DFT results

ordered HfSn₀.₅Ge₀.₅O₄ [Cmmm], +1.5% (010) biaxial strain by PBEsol => mean electron mass 0.31 m_e
orthorhombic indium monosulfide [Pnnm], (001) plane strained biaxially by -2.25%, remaining dimensions unchanged by r²SCAN (remark: doubtful: it includes the strain energy of another functional's geometry) => energy relative to the unstrained cell 23.82 meV/atom
Ti₃Mg₂O₈ [P6₃mc] by PBE => energy of formation -2.97 eV/atom
Sn₃Eu [P4/mmm] by PBEsol => volume 25.6 Å³/atom
Lu2S2Se [P-3m1] by PBE+D3(BJ) => volume 30.2 Å³/atom
Mo₃VGe₄Si₄ [Imm2] by PBEsol => density of states within about 0.4 eV of the Fermi level 0.301 states/eV per atom
CrTiC₂ [R-3m], +0.5% (0001) biaxial strain by PBEsol => calculated band gap 0.00 eV
MgSrBr₄ [P4/mmm] by PBEsol => volume 29.5 Å³/atom
C [Fd-3m], -0.75% biaxial strain in the (111) plane by GW (G₀W₀@PBE) => calculated band gap 5.41 eV; vs observed: unstrained C (diamond, Fd-3m): band gap = 5.5 eV (300 K)
Os9Fe3B5 [Amm2] by PBE => energy of formation 0.02 eV/atom
SnZnCdO₄ [Imma] by HSE06@PBE => calculated band gap 1.74 eV
Si₈C₅Ge₃ [Pm], P = 5 GPa by PBEsol => volume 12.9 Å³/atom
PbSnAs2 [P-6m2], on the lattice of PbSnSb2 by rSCAN (remark: doubtful) => density of states within about 0.2 eV of the Fermi level 0.348 states/eV per atom
In₇Cu₃Ni₄ [P3m1], P = 10 GPa by PBEsol (remark: doubtful) => density of states within about 0.4 eV of the Fermi level 0.745 states/eV per atom
CuLiB₂C₂ [P-3m1] by PBEsol => lattice constant a 2.747 Å, density 4.122 g/cm³, mean distance to the nearest neighbour 1.848 Å
ordered In₀.₅Ga₀.₅As₀.₅Sb₀.₅ [Pmm2], (001) plane strained biaxially by +3%, remaining dimensions unchanged by PET-MAD-S 1.6 (machine-learned potential) (remark: without LO-TO splitting) => top optical phonon 210 cm-1
ordered SnS₁.₅Se₀.₅ [P3m1], P = 1 GPa by PBE+D3(BJ) => change in volume -3.111 %
Zr₄O₇Se [Pmm2] by r²SCAN (remark: doubtful: it includes the strain energy of another functional's geometry) => energy of formation -3.34 eV/atom
MnMgOTe [Pm] by r²SCAN (remark: doubtful: it includes the strain energy of another functional's geometry) => energy of formation -1.19 eV/atom
copper tungstate [P-1], +1% uniaxial strain parallel to [010] by PBE => volume 11.9 Å³/atom; vs observed: unstrained CuWO4 (P-1): volume = 11.10 Å³/atom (diffraction)
ordered Ba₀.₅Sr₀.₅MnO₃ [P-6m2], +2.4% uniaxial strain parallel to [1-100] by LDA (remark: not the ground state) => largest spin moment on one atom 2.348 μB
NbTiO₄ [P-4m2], P = 6 GPa by PBEsol => change in volume -3.227 %
Ga₅CuSe₈ [F-43m] by r²SCAN => lowest optical phonon at the zone centre (negative if imaginary) 46.35 cm⁻¹
TaTiSr₂O₆ [P4/mmm], +1.5% uniaxial strain parallel to [100] by PBE => volume 13.0 Å³/atom